Simulation summary

formula; symmetry; system; theory; remark; volume per atom [A^3/atom]; lab value
alpha-HgS; -; -; PBEsol; -; 23.3; volume = 23.55 Å³/atom (diffraction)
AgGaSeTe; Cc; at 1.5 GPa; PBEsol+D3; doubtful: this method may have relaxed the cell to another structure than the given one; 25.7; -
CaPtO3; Cmcm; -; PBEsol; -; 11.3; volume = 11.40 Å³/atom (diffraction)
strontium magnesium oxide (Sr5MgO6); C2/m; +2% biaxial strain in the (100) plane; rigid-ion Morse (force field); -; 16.1; -
Ti2W2Co2CuPt; Fmmm; -; PBEsol; -; 13.4; -
Au2CuSbSe4; I-42m; at 1.5 GPa; r2SCAN+SOC; -; 24.8; -
BiSb3Nb4O16; P1; -; PBEsol; doubtful: the cell isn't fully relaxed; 13.5; -
LiSH; Ama2; -; r²SCAN; -; 15.7; volume = 15.90 Å³/atom (diffraction)
ordered Al0.5In0.5O; I4mm; -; r²SCAN; -; 15.0; -
L12 Fe3Ge; -; -; r²SCAN; -; 12.3; Fe3Ge (P63/mmc): volume = 12.21 Å³/atom (diffraction)
ordered Cd0.5Hg0.5S0.5Te0.5; Pmm2; -; MS0; -; 30.1; -
Ga5NAs4; R3m; -; LDA; -; 20.2; -
Zn3Al5; R-3m; -; MACE-MPA-0 (machine-learned potential); -; 16.1; -
intermetallic PtPd2In3; P4/mmm; -; r²SCAN; -; 17.5; -
intermetallic Pd3Cu; I4/mmm; -; r2SCAN+rVV10; -; 14.0; -
In4Ga2P3As3; P3m1; at 1 GPa; PET-OMat-S (machine-learned potential); -; 25.7; -
wurtzite-derived Mg2SbN3; -; -2.4% uniaxial strain along [001]; PBEsol; -; 13.4; -
Cu2HgPbS2Se2; Fmm2; -; HSE06; -; 23.9; -
titanium gallium nitride (Ti3GaN2); P63/mmc; -; SevenNet-l3i5 (machine-learned potential); -; 11.9; -
NbWMo2; Imm2; -; PBEsol; -; 15.9; -
ordered Ba0.5Ca0.5S; P63/mmc; -; LDA; -; 25.7; -
silver tin telluride (AgSn2Te3); Immm; +1% uniaxial strain along [010]; PET-MAD-S 1.6 (machine-learned potential); -; 29.8; -
intermetallic Ag4Al; Immm; at 5 GPa; AM05; -; 15.7; -
intermetallic TiFe2Ga; Fm-3m; -; r²SCAN; -; 12.1; volume = 12.54 Å³/atom (diffraction)
K4Pd2SO5; Cm; -; PBEsol; -; 15.2; -
In2B2N3As; Pmm2; -; r²SCAN; -; 13.6; -
ScZrN; P-6m2; +0.75% biaxial strain in the (11-20) plane; PBEsol; -; 15.6; -
La2Zn2AsSbO2; P4mm; -; r²SCAN; -; 20.2; -
ordered Ca2Mg0.5Cd0.5Pd2; C2/m; -; r2SCAN+D3(BJ); -; 22.1; -
SiC; Imm2; at 2 GPa; WC; -; 11.3; SiC (R3m) at ambient pressure: volume = 10.33 Å³/atom (diffraction)
orthorhombic Ag3Sn; -; +1% biaxial strain in the (001) plane; MACE-MPA-0 (machine-learned potential); -; 19.6; unstrained Ag3Sn (Pmmn): volume = 18.49 Å³/atom (diffraction)
NaLiTeO4; I-4; +0.8% uniaxial strain along [110]; PBEsol; -; 16.4; -